How well do first-principles methods describe YMnO3 (P63cm)?

Highest zone-center phonon (calculated without LO-TO splitting): measured: 685 cm⁻¹ (10 K, Raman) | calculated: r²SCAN+U 755 cm⁻¹
Static dielectric constant: measured: 20 (298 K, at 20 MHz); 12.5 (hexagonal ferroelectric, ceramic, 10 K, time-domain THz spectroscopy) | calculated: r²SCAN+U and HSE06 18
C11: measured: 185 GPa (hexagonal, single crystal, 4 K, pulsed-echo ultrasound) | calculated: r²SCAN+U and HSE06 228 GPa; r²SCAN+U 228 GPa
C44: measured: 98.6 GPa (hexagonal, single crystal, 4 K, pulsed-echo ultrasound) | calculated: r²SCAN+U 101 GPa; r²SCAN+U and HSE06 101 GPa
C33: measured: 298 GPa (hexagonal, single crystal, 4 K, pulsed-echo ultrasound) | calculated: r²SCAN+U and HSE06 326 GPa; r²SCAN+U 325 GPa
Volume: measured: 12.37 Å³/atom (180 K, diffraction); 12.52 Å³/atom (200 K, diffraction); 12.49 Å³/atom (diffraction); 12.41 Å³/atom (293 K, diffraction) | calculated: DFT-r2SCAN 12.35 Å³/atom; DFT (LDA) 11.67 Å³/atom; DFT-HSE06 12.33 Å³/atom; r²SCAN+D3 12.26 Å³/atom; HSEsol 12.02 Å³/atom; revPBE 12.82 Å³/atom; DFT-PBEsol 12.07 Å³/atom; rVV10 12.66 Å³/atom; rev-vdW-DF2 12.33 Å³/atom; vdW-DF2 13.16 Å³/atom; MS2 12.3 Å³/atom; PBE0 12.33 Å³/atom; DFT-PBE 12.55 Å³/atom; BLYP 12.93 Å³/atom